Crystal  Symmetry  System  Theory  Remark  Result  expt.
RbWAs₂F  P4/mmm, tetragonal  -  r²SCAN  doubtful  c 4.474 Å  -
ZnLa2TiO6  R-3  -  r²SCAN  -  cell volume per atom 12.3 Å^3/atom  ZnLa2TiO6 (P21/c): volume = 12.33 Å³/atom (diffraction)
ordered W₀.₅Mo₀.₅O₃  P4mm, tetragonal  (001) biaxial strain, ε = -0.75%  GGA-PBE  doubtful  lowest optical phonon frequency at Γ (imaginary shown as negative) -357.6 1/cm  -
wurtzite MgO  P6₃mc, hexagonal  (101̄0) biaxial strain, ε = +1%  rigid-ion Morse (force field)  -  cell volume per atom 12.1 Å^3/atom  unstrained MgO (Fm-3m): volume = 9.34 Å³/atom (diffraction)
YGa₄N₅  R3̄m, rhombohedral  -  GGA-PBEsol  -  crystallographic density D_x 6.996 g/cc; average nearest-neighbor distance 2.164 Å; lattice constant a 3.103 Å; c 37.39 Å; mean distance between the gallium site and the 6 closest atoms 2.154 Å  -
NaCuBr2  P4/mmm  -  PET-MAD-S 1.6 (machine-learned potential)  -  B_0 36 GPa  -
TiTaCo₈Cu₂  R3m, rhombohedral  -2% [0001] uniaxial strain  GGA-PBE  -  calculated band gap 0.00 eV  -
rhombohedral Ba₂BiTaO₆  -  -  GGA-PBEsol  without LO-TO splitting  highest optical phonon frequency at Γ 761 1/cm  -
Bi₂RuFeO₆  R3, rhombohedral  -  r²SCAN  -  net spin moment 0.49 μ_B/atom  -
ZrTaGe₂  Pmm2, orthorhombic  -  MS2  -  density of electronic states g(E) within roughly 0.2 eV on either side of the Fermi level 0.453 states/eV per atom  -
FeCoTi₄O₈  F4̄3m, cubic  -  GGA-PBEsol  doubtful  density of electronic states g(E) within roughly 0.4 eV on either side of the Fermi level 0.918 states/eV per atom; spin polarization near the Fermi level -21.93 %; largest single-site spin moment (m_max) 3.073 Bohr magnetons  -
MgCd₂Zn₃O₆  P3m1, trigonal  (0001) biaxial strain, ε = +2%  GGA-PBE  -  harmonic mean of the directional hole effective masses 0.556 m_e  -
MgCoNi₂C  P4/mmm, tetragonal  +1.5% shear, axes [100] and [001]  LDA  -  calculated band gap 0.00 eV  -
Sr2HfCrO6  P4/mmm  -  GGA-PBEsol  -  cell volume per atom 12.4 Å^3/atom  -
zincblende BP  F4̄3m, cubic  -  AM05  -  cell volume per atom 11.7 Å^3/atom  volume = 11.68 Å³/atom (diffraction)
Ba₂SrTi₃O₉  P4/mmm, tetragonal  -4.5% [100] uniaxial strain  r²SCAN  -  cell volume per atom 12.3 Å^3/atom  -
Ge₃C  P3m1, trigonal  -  optB88-vdW  -  density of electronic states g(E) within roughly 0.2 eV on either side of the Fermi level 0.289 states/eV per atom  -
Nb₂TiCrN₄  P2/m, monoclinic  -  GGA-PBEsol  doubtful: it includes the strain energy of another functional's geometry  ΔH_f -1.14 eV per atom  -
TaWC  P3m1, trigonal  -  PET-OMAD-S (machine-learned potential)  -  lowest optical phonon frequency at Γ (imaginary shown as negative) 112.6 1/cm  -
ordered Mg₀.₇₅Zn₀.₂₅O  P4/mmm, tetragonal  -  rigid-ion Morse (force field)  -  G_H 103.5 GPa; VRH-averaged elastic modulus E 258.8 GPa; relative energy vs. the P3m1 polymorph -127.7 meV/atom; ν (Hill average) 0.251; longitudinal sound velocity v_l (polycrystalline) 8.346 km s⁻¹; v_t (polycrystal) 4.815 km s⁻¹  -
VTi₂GeSi₅  I4mm, tetragonal  -  GGA-PBE  -  crystallographic density D_x 4.686 g/cc; average nearest-neighbor distance 2.627 Å; lattice constant a 3.211 Å; c 24.73 Å; mean distance between the titanium site and the 10 closest atoms 2.700 Å  -
HfWCSn  R3m, rhombohedral  -  MACE-MPA-0 (machine-learned potential)  -  G_H 63.35 GPa; VRH-averaged elastic modulus E 166.8 GPa; single-crystal elastic constant C11 253.9 GPa; single-crystal elastic constant C12 120.9 GPa; single-crystal elastic constant C13 90.47 GPa; single-crystal elastic constant C33 254.7 GPa  -
AlMoCo₆  P4/mmm, tetragonal  -  GGA-PBEsol  doubtful: it includes the strain energy of another functional's geometry  ΔH_f -0.14 eV per atom  -
wurtzite MgTe  -  (101̄0) biaxial strain, ε = +3%  GGA-PBEsol  -  cell volume per atom 34.3 Å^3/atom  unstrained MgTe (P63mc): volume = 33.00 Å³/atom (diffraction)
bcc Cu  -  -  GGA-PBE  -  cell volume per atom 12.1 Å^3/atom  Cu (Fm-3m): volume = 11.81 Å³/atom (diffraction)
BaSrFeBiO6  F-43m  +0.5% uniaxial strain along [110]  GGA-PBEsol  not the ground state  cell volume per atom 13.7 Å^3/atom  -
InB3P4  P-43m  on the lattice of GaB3P4  GGA-PBE  -  B_0 160 GPa  -
HAlO₂  -  two-dimensional (2D) nanosheet, in-plane uniaxial ε = -1.2%, ⊥ shortest lattice translation  GGA-PBEsol  -  lattice constant a 2.898 Å; b 3.630 Å; height difference Δz between the highest and lowest atoms 5.285 Å; longest center-to-vertex distance in the O coordination polyhedron 1.986 Å; transverse in-plane strain ε_trans 0.274 %  -
LuGa₂AlO₆  Cm, monoclinic  -  LAK  doubtful: it includes the strain energy of another functional's geometry  ΔH_f -2.91 eV per atom  -
NaLiTi2O4  C2/m  +2% biaxial strain in the (001) plane  GGA-PBEsol  -  lattice constant a 10.82 Å; b 2.979 Å; c 5.033 Å; crystallographic density D_x 3.934 g/cc; average nearest-neighbor distance 2.086 Å; minimum distance from O to its nearest neighbors 2.027 Å  -
antiperovskite Na₃OCl  -  (001) biaxial strain, ε = -1%  LDA  -  calculated direct band gap 2.199 eV  -
B2 CoAl  Pm3̄m, cubic  at 3 GPa  MEAM (force field)  -  cell volume per atom 11.5 Å^3/atom  -